First-principles data

[vdW-DF3-opt2] M'-yttrium tantalate: a-axis lattice constant = 5.121 Å, cell parameter along the b axis = 5.444 Å, unit-cell parameter c = 5.310 Å, unit cell parameter beta = 96.56 degrees [experiment: a = 5.109, c = 5.296 Å (powder, synchrotron X-ray diffraction, on the paper's own axes)]
[BEEF-vdW] B2 ZrRu (Pm-3m): a-axis lattice constant = 3.278 Å [experiment: a = 3.25 Å (diffraction)]
[optB88-vdW] double perovskite Cs2NaFeCl6 (Fm-3m): a-axis lattice constant = 10.312 Å [experiment: a = 10.278 Å (30 K, neutron powder diffraction)]
[vdW-DF3-opt2] L12 FePd3 (Pm-3m, no. 221): a-axis lattice constant = 3.856 Å [experiment: a = 3.848 Å (L1_2)]